r2SCAN+U predicts that RbFeSe2O7 (space group R-3m, no. 166) has a largest atom-resolved magnetic moment of 3.99 μB, a saturation magnetization of 0.00 T and an energy of the lowest non-ferromagnetic order relative to the ferromagnetic state of -17 meV per magnetic atom.
r²SCAN gives Rh12LaSr4 (space group I-4m2, no. 119) a calculated density of 8.65 g/cm3, a ΔE vs. competing phases of 130 meV/atom, a crystal binding energy relative to isolated atoms of 4.69 eV/atom and a density of states at the Fermi level of 0.81 per eV per atom.
r²SCAN predicts that Re2Se3S (space group P-1, no. 2) has an optical dielectric constant calculated with r2SCAN of 11.82.
GGA-PBE predicts that CaTa2O6 (calcium metatantalate) (space group P2_1/c, no. 14) has a volume of 13 Å³ per atom. Experimentally, CaTa2O6 (Pnma) has a volume of 12.41 Å³/atom (diffraction).
HSE gives MgY2Ag2Te5 (space group R3m, no. 160) a calculated minimum direct band gap of 2.25 eV.
r²SCAN predicts that Cs3Pb4O6 (space group R3) has a formation enthalpy of -1.2 eV/atom.
r²SCAN gives Ra2BaTeO6 (space group R-3) a total magnetic moment per atom of 0.0 μB/atom.
r2SCAN+rVV10 gives Ta3K2Cl9 (space group C2/m, no. 12) (gap: HSE06, wavelength: 589, thickness: 500) a calculated Kane energy at the minimum direct band gap of 0.00 eV.
HSE gives Rb4OI2 (space group I4/mmm, no. 139) a calculated minimum direct band gap of 2.02 eV.
r²SCAN predicts that Mn2C (space group I4_1/amd, no. 141) has a volume of 12 Å³ per atom.
r²SCAN gives Rh2As (space group Fm-3m, no. 225) a total magnetic moment per atom of 0.0 μB/atom.
r²SCAN gives PtHf (space group Pnma, no. 62) a formation enthalpy of -1.2 eV/atom. Experimentally, PtHf (phase not stated) has a formation enthalpy of -226.7 kJ/mol (crystal structure not reported).